We ran RPBE on Pa2GeS [R-3m, #166] (compare: elements) and found that its GGA-RPBE energy gap is 0.00 eV.

We ran DFT (r2SCAN) on SrLa2NiTe5 [P21/m] and found that its volumetric mass density is 6.00 g cm⁻³, its formation energy with respect to competing phases is 71 meV/atom, its crystal binding energy relative to isolated atoms is 4.33 eV/atom and its DOS at the Fermi level is 0.17 per eV per atom.

When RhSbTe [Pmn21, #31] (spin-restricted) is calculated with r²SCAN+rVV10, the formation enthalpy is -0.56 eV/atom.

We ran r²SCAN+rVV10 on Pd5Te3 [R3] and found that its volume is 20.8 Å3/atom.

We ran DFT (r2SCAN) on Sr3RuO5 [C2/c] and found that its calculated lowest direct bandgap is 0.29 eV.

We ran r²SCAN+U on Mg3V5O8 [P42/mmc] and found that its formation enthalpy is -2.46 eV/atom.

We ran r²SCAN+rVV10 on RuTaO5 [P2/m, #10] and found that its site magnetic moment (max.) is 1.04 μ_B, its saturation magnetic polarisation Js is 0.00 T and its energy gain of the FM state over the most stable alternative spin configuration is -52 meV per magnetic atom.

We ran DFT (r2SCAN) on Ta2Ru3 [I4/mmm] and found that its volume is 15.6 Å3/atom.

When MnCo3 [Immm, #71] is calculated with DFT (r2SCAN), the volumetric mass density is 8.34 g cm⁻³, the formation energy with respect to competing phases is 6 meV/atom, the crystal binding energy relative to isolated atoms is 4.47 eV/atom and the DOS at the Fermi level is 0.53 per eV per atom.

When BaV6O16 [P-1, #2] is calculated with r²SCAN+U, the formation enthalpy is -2.43 eV/atom.

When ZrO2(NO2) [Pmmn, #59] is calculated with r²SCAN+rVV10, the calculated energy band gap is 1.76 eV.

When YFeOs [P4122, #91] is calculated with DFT (r2SCAN), the volumetric mass density is 10.68 g cm⁻³, the formation energy with respect to competing phases is -39 meV/atom, the crystal binding energy relative to isolated atoms is 5.88 eV/atom and the DOS at the Fermi level is 0.54 per eV per atom.

When BaSiBi [P1, #1] is calculated with DFT (r2SCAN), the volume is 36.1 Å3/atom.

When Mg3ZrO5 [P42/mmc, #131] is calculated with DFT (r2SCAN), the formation enthalpy is -2.95 eV/atom.

We ran HSE06, with r²SCAN's spin-orbit correction on CdZn3Si4As8 [P1, #1] and found that its calculated absorber band gap in the cell is 1.77 eV.

When Cs2MnS2 [Ibam, #72] is calculated with hybrid DFT (HSE06), the volume is 33.5 Å3/atom. When it is measured, the volume is 33.54 Å³/atom (diffraction).

We ran r²SCAN with spin-orbit coupling, self-consistent on Ta2Mn3Al [R-3m, #166] and found that its magnetic anisotropy energy density K calculated self-consistently with r²SCAN is 5.17 MJ/m³ and its self-consistent r2SCAN magnetic anisotropy energy per magnetic atom is 0.928 meV.

When Ca4HfAs4 [R3, #146] is calculated with DFT (r2SCAN), the volume is 24.7 Å3/atom.

We ran hybrid DFT (HSE06) on Mg2Cd3S5 [C2/m, #12] and found that its calculated energy band gap is 1.74 eV.

When AuAl5Si4 [I4/mmm, #139] is calculated with DFT (r2SCAN), the volume is 15.7 Å3/atom.

When Sc2GeS5 [C2/m, #12] is calculated with r²SCAN+rVV10, the calculated energy band gap is 1.72 eV.

When WSiO4 [C2/m] is calculated with DFT (r2SCAN), the formation enthalpy is -2.45 eV/atom.

We ran DFT (r2SCAN) on HfFe4Ge2 [P42/mnm, #136] and found that its site magnetic moment (max.) is 2.58 μ_B, its Fermi-level spin polarization magnitude is 20 % and its energy gain of the FM state over the most stable alternative spin configuration is 5 meV per magnetic atom.

We ran DFT (r2SCAN) on ScFe [C2/m, #12] and found that its formation energy with respect to competing phases is 33 meV/atom and its DOS at the Fermi level is 0.56 per eV per atom.

We ran r²SCAN+DMFT at 600 K with a fixed double counting on LaCo2Ni3 [Pmma] (double counting: fixed, bands: r2scan, kelvin: 600) and found that its magnetic-ion PDOS normalized to the total DOS at the poorer DMFT gap edge (0 when the gap is absent or determined by a wide band) is 0.00 % and its average long-lived magnetic moment of the Co atoms from DMFT is 0.78 μ_B.

We ran DFT (r2SCAN) on a Co6PdPt(104) slab [P4/mmm, #123] and found that its electron work function is 4.93 eV.

When fct FePt is calculated with r²SCAN with spin-orbit coupling in second variation, the orbital moment mL of the most magnetic atom calculated with r²SCAN is 0.057 μ_B.

When CaAl2ThO6 [Pmn21, #31] is calculated with DFT (r2SCAN), the volumetric mass density is 6.68 g cm⁻³ and the crystal binding energy relative to isolated atoms is 6.78 eV/atom.

We ran DFT (r2SCAN) on LuWN3 [Pnma, #62] and found that its bulk modulus B0 is 268 GPa.

When a GaTi3N2(10-10) slab [P63/mmc, #194] is calculated with DFT (r2SCAN), the specific surface energy is 2.21 J/m2.

When TaMoC [C2/m, #12] is calculated with DFT (r2SCAN), the net spin moment is 0.00 μ_B/atom.

When Ba5(BO3)3Br [C2221, #20] is calculated with DFT (r2SCAN), the bulk modulus B0 is 65 GPa.